DFT results

Task: estimate the r²SCAN+U+rVV10 fit to orders result for Rb₂MnBr₄ in I4/mmm.
Answer: magnon band width W_mag (fit to spin configurations) 11 meV, Weiss temperature θ from a fit to spin-configuration energies -122 K and spin-wave velocity vsw from exchange constants fitted to different magnetic orders 6.3 km s⁻¹

Task: estimate the r²SCAN+U result for K2NiO3 in Cmcm.
Answer: V/N 15 Å3/atom

Task: estimate the r²SCAN+rVV10 result for Ca₂ThO₄ in Cmcm.
Answer: density ρ 6.16 g cm⁻³, signed distance to the hull of all other phases (positive above) 162 meV atom⁻¹ and crystal binding energy relative to isolated atoms 6.70 eV/atom

Task: estimate the DFT-r2SCAN result for Li₇CuF₉ in Cm (remark: the magnetic order is undecided).
Answer: maximum magnetic moment on an individual atom 0.80 μB, spontaneous magnetization 0.08 T and energy of the lowest non-ferromagnetic order relative to the ferromagnetic state 0.0 meV per magnetic atom

Task: estimate the r²SCAN+rVV10 result for Ni₂FeCl₇ in P-1.
Answer: V/N 21 Å3/atom

Q: What does DFT-r2SCAN give for ScCoIr₂B₂ in Cmmm?
A: The net magnetization is 0.0 μB per atom.

Q: What does DFT-r2SCAN give for Ba₄B₂ON₄ in C2/m?
A: The density ρ is 4.79 g cm⁻³, the signed distance to the hull of all other phases (positive above) is 105 meV atom⁻¹ and the crystal binding energy relative to isolated atoms is 5.27 eV/atom.
When Ba4B2ON4 (orthorhombic) is measured, the density is 5.081 g/cm³ (calculated from X-ray cell).

Task: estimate the DFT-PBE result for C40 MoSi₂.
Answer: calculated E_gap 0.1 eV

Q: What does DFT-PBE give for CdI2-type FeBr₂ in P-3m1?
A: The density ρ is 4.13 g cm⁻³, the signed distance to the hull of all other phases (positive above) is -3 meV atom⁻¹, the crystal binding energy relative to isolated atoms is 2.99 eV/atom and the electronic DOS g(EF) is 0.85 per eV per atom.
In experiments on it, the density is 4.636 g/cm³ (C6) and the cohesive energy is 3.09 eV per atom (heats of formation).

Task: estimate the DFT-r2SCAN result for Hf₄Ta₅C₅N₄ in I4/mmm.
Answer: V/N 11 Å3/atom

Q: What does r²SCANh give for Cu₄B₁₂S₇ in I2₁2₁2₁?
A: The V/N is 13 Å3/atom.

Q: What does DFT-r2SCAN give for Sr₃Fe₄O₈Cl₂ in C2/m?
A: The V/N is 16 Å3/atom.

Q: What does DFT-r2SCAN give for TaIrGe in Pnma?
A: The net magnetization is 0.0 μB per atom.

Q: What does r²SCAN+rVV10 give for (H₃O)Cl·H₂O in Pm?
A: The V/N is 10 Å3/atom.
As measured, H5ClO2 (P21/c) has a volume of 9.90 Å³/atom (diffraction).

Q: What does DFT-HSE06 give for Cs₂LiCl₃ in Cmcm?
A: The calculated E_gap is 6.6 eV.

Q: What does DFT-r2SCAN give for CeRuB₄ in Cmmm?
A: The net magnetization is 0.0 μB per atom.

Task: estimate the DFT-PBE result for ordered Rb₀.₅Li₀.₅F in Cmce.
Answer: calculated min. direct gap 6.02 eV

Task: estimate the DFT-r2SCAN result for RbMn3Co2In6 in P6/mmm.
Answer: V/N 21 Å3/atom

Task: estimate the DFT-r2SCAN result for LaCrOTe in P4/nmm.
Answer: formation energy per atom -2.1 eV/atom

Task: estimate the HSEsol result for BaTiN₂ in I-42d.
Answer: formation energy per atom -1.4 eV/atom

Q: What does DFT-HSE06 give for LaH3 in Fm-3m?
A: The calculated min. direct gap is 0.42 eV.
In the lab, it shows an optical gap of 1.87 eV.

Q: What does DFT-r2SCAN give for LiNiO₂ in P2₁/c (remark: the magnetic order is undecided)?
A: The net magnetization is 0.0 μB per atom.

Q: What does DFT-r2SCAN give for TmWIr6 in P4/mmm?
A: The formation energy per atom is -0.5 eV/atom.

Task: estimate the vdW-DF3-opt2 result for GeSbAsTe in R3m.
Answer: formation energy per atom 0.0 eV/atom

Q: What does r²SCAN+U give for CsFeUO5 in P-3m1?
A: The calculated min. direct gap is 2.32 eV.

Q: What does DFT-r2SCAN give for MgCuP in P63/mmc?
A: The V/N is 15 Å3/atom.

Task: estimate the HSEsol result for Ag₂SnTe₂ in R-3m.
Answer: V/N 27 Å3/atom

Task: estimate the DFT-r2SCAN result for Y₂Al in Pnma (no spin).
Answer: density ρ 4.24 g cm⁻³, crystal binding energy relative to isolated atoms 4.28 eV/atom and electronic DOS g(EF) 0.784 per eV per atom
In experiments on Y2Al (Pnma), the density is 4.344 g/cm³ (X-ray density).

Q: What does r²SCAN+U give for MgNiO(OH)F in P3m1?
A: The formation energy per atom is -2.2 eV/atom.

Q: What does DFT-PBE give for K₄CdP₂ in R-3m?
A: The V/N is 37 Å3/atom.

Task: estimate the DFT-HSE06 result for Mg₆PtO₈ in Pmmm.
Answer: calculated E_gap 4.3 eV

Q: What does r²SCAN+U give for NiFeVO4 in Cm?
A: The V/N is 10 Å3/atom.